SiGe in R-3m (+3% biaxial strain in the (11-20) plane, other dimensions held) was studied in Tersoff (force field) (remark: without LO-TO splitting), where its highest Γ-point phonon frequency equals 475 cm-1. In the lab, Si0.5Ge0.5 (diamond-type random alloy, Fd-3m) shows a highest zone-centre phonon of 490 cm⁻¹ (film, 300 K, Raman scattering).
tetragonal AgIrSc2 in P4/mmm was studied in DFT-PBEsol (remark: without LO-TO splitting), where its highest Γ-point phonon frequency equals 273 cm-1.
Within DFT-r2SCAN, L12 Co3Ti ((001)-plane biaxial strain: +1.5%, cell clamped out of plane) (remark: doubtful) is found to have a D(E) averaged from about 0.2 eV below to about 0.2 eV above E_F of 0.821 states/eV per atom, a mean Fermi speed of 2.756 10⁵ m/s, a spin polarization near the Fermi level of -93.20 %, a maximum spin magnetic moment on a single atom of 1.384 μB, a ΔE vs. the undeformed cell of 6.365 meV per atom and a mean in-plane stress (negative in compression) of 5.642 GPa.
monoclinic Pb2K2S3 in C2/m was studied in DFT-HSE06, where its calculated bandgap energy equals 1.90 eV.